ZrTc2 (P63/mmc): calculated and measured properties

Volume. Calculations give 17 Å³/atom with DFT-r2SCAN and 16.65 Å³/atom with DFT-PBEsol. In the lab it is 17.01 Å³/atom (diffraction).

Superconducting temperature. Calculations give 13 K with r2SCAN, by McMillan's formula, 13 K with DFT-r2SCAN and 14 K with r2SCAN, by Allen and Dynes formula. In the lab it is 7.6 K (C14).

Band gap. Calculations give 0.00 eV with DFT-r2SCAN and 0.00 eV with DFT-PBEsol. Measurements give 0 eV (C14, a metal, no gap).